r²SCAN+rVV10 run on Cd2 Hg1 Mg1 Se4 [#121] finished: modulus of rigidity = 14.6 GPa, Young's modulus = 40.0 GPa, Poisson's ratio ν = 0.37, theoretical density = 5.69 g/cm^3, bulk modulus = 52.7 GPa, elastic anisotropy (universal index) = 1.3
r2SCAN run on Ca2 O8 Sn2 Ti1 [#12] finished: modulus of rigidity = 53.8 GPa, Young's modulus = 141 GPa, Poisson's ratio ν = 0.31, theoretical density = 4.74 g/cm^3, bulk modulus = 122 GPa, elastic anisotropy (universal index) = 0.66
r2SCAN run on Ag1 B2 Ir2 [#139] finished: modulus of rigidity = 97.1 GPa, Young's modulus = 250 GPa, Poisson's ratio ν = 0.29, theoretical density = 14.1 g/cm^3, bulk modulus = 197 GPa, elastic anisotropy (universal index) = 0.29
r2SCAN run on Ni1 Te2 Y3 Zr3 [#189] finished: modulus of rigidity = 51.7 GPa, Young's modulus = 128 GPa, Poisson's ratio ν = 0.23, theoretical density = 6.52 g/cm^3, bulk modulus = 80.2 GPa, elastic anisotropy (universal index) = 0.18
r2SCAN run on Ca1 N2 [#15] finished: modulus of rigidity = 40.2 GPa, Young's modulus = 103 GPa, Poisson's ratio ν = 0.28, theoretical density = 2.92 g/cm^3, bulk modulus = 76.8 GPa, elastic anisotropy (universal index) = 1.6; vs expt.: Ca1 N2 (I4/mmm): bulk modulus 89 GPa (298 K, synchrotron powder XRD in a diamond-anvil cell)
r2SCAN run on Al1 Cu1 S1 Te1 [#9] finished: modulus of rigidity = 32.3 GPa, Young's modulus = 83.8 GPa, Poisson's ratio ν = 0.30, theoretical density = 4.62 g/cm^3, bulk modulus = 69.2 GPa, elastic anisotropy (universal index) = 0.77
r²SCAN+rVV10 run on O2 Pd1 [#164] finished: modulus of rigidity = 53.8 GPa, Young's modulus = 133 GPa, Poisson's ratio ν = 0.24, theoretical density = 6.89 g/cm^3, bulk modulus = 50.1 GPa, elastic anisotropy (universal index) = 7.2; vs expt.: O2 Pd1 (rutile, P42/mnm): density 7.44 g/cm³ (powder, pycnometric)
r2SCAN run on In1 Ir1 Ru1 Ti1 [#216] finished: modulus of rigidity = 109 GPa, Young's modulus = 282 GPa, Poisson's ratio ν = 0.29, theoretical density = 12.2 g/cm^3, bulk modulus = 224 GPa, elastic anisotropy (universal index) = 0.05
r2SCAN run on Mg8Rh2Ag [C2/m] finished: modulus of rigidity = 24.9 GPa, Young's modulus = 65.9 GPa, Poisson's ratio ν = 0.32, theoretical density = 4.21 g/cm^3, bulk modulus = 58.9 GPa, elastic anisotropy (universal index) = 6.2
r2SCAN run on Ag3 Au1 S1 Se1 [#199] finished: modulus of rigidity = 13.0 GPa, Young's modulus = 36.5 GPa, Poisson's ratio ν = 0.40, theoretical density = 8.64 g/cm^3, bulk modulus = 59.8 GPa, elastic anisotropy (universal index) = 0.36
r2SCAN run on MgHfCu2 [Fm-3m] finished: modulus of rigidity = 58.8 GPa, Young's modulus = 151 GPa, Poisson's ratio ν = 0.28, theoretical density = 8.76 g/cm^3, bulk modulus = 116 GPa, elastic anisotropy (universal index) = 0.67
r2SCAN run on Au1 Ti2 Zn1 [#123] finished: modulus of rigidity = 59.2 GPa, Young's modulus = 155 GPa, Poisson's ratio ν = 0.31, theoretical density = 9.23 g/cm^3, bulk modulus = 134 GPa, elastic anisotropy (universal index) = 1.3
r²SCAN+U run on Ag1 Cu1 F6 Fe1 [#15] finished: modulus of rigidity = 15.6 GPa, Young's modulus = 42.2 GPa, Poisson's ratio ν = 0.35, theoretical density = 4.57 g/cm^3, bulk modulus = 41.8 GPa, elastic anisotropy (universal index) = 1.2
r²SCAN+rVV10 run on As1 Ca4 N1 Te1 [#63] finished: modulus of rigidity = 38.4 GPa, Young's modulus = 93.9 GPa, Poisson's ratio ν = 0.22, theoretical density = 3.67 g/cm^3, bulk modulus = 56.2 GPa, elastic anisotropy (universal index) = 0.26
r2SCAN run on In5 Sc4 [#139] finished: modulus of rigidity = 33.6 GPa, Young's modulus = 86.3 GPa, Poisson's ratio ν = 0.29, theoretical density = 6.05 g/cm^3, bulk modulus = 66.8 GPa, elastic anisotropy (universal index) = 1.1
r2SCAN run on Bi2 Hf6 Zn1 [#189] finished: modulus of rigidity = 60.8 GPa, Young's modulus = 155 GPa, Poisson's ratio ν = 0.28, theoretical density = 13.1 g/cm^3, bulk modulus = 114 GPa, elastic anisotropy (universal index) = 0.14